DFT results

[DFT (LDA)] zinc-blende ZnTe, uniaxial strain ε = -0.8% along [111]: volume per atom = 27.6 Å^3/atom [experiment: unstrained ZnTe (F-43m): volume 28.22 Å³/atom (diffraction)]
[DFT-r2SCAN] monoclinic Mo₂WMn₆Pt₃ [C2/m, No. 12] (remark: doubtful): DOS within ~0.4 eV of EF = 0.654 states/eV per atom, electron spin polarization in an energy window around EF = -38.75 %, largest single-site spin moment (m_max) = 2.801 μB
[r2SCAN+rVV10] rhombohedral MoSeTe [R3m, No. 160]: orientationally averaged effective hole mass (harmonic average) = 1.083 m_e
[DFT-PBEsol] trigonal SnGeSiO₆ [P312, No. 149], ε_biax = -3% in the (0001) plane (remark: doubtful: two programs disagree under PBEsol): E_strained − E_unstrained = 28.15 meV atom⁻¹